## Ca2Sb [I4/mmm, No. 139]
GGA-PBE results
atomic volume: 31.9 Å3/atom
measured: Ca2Sb (I4mm): volume 30.04 Å³/atom (diffraction)

## ThIr3Si2 [Imma, No. 74]
r²SCAN results
atomic volume: 16.5 Å3/atom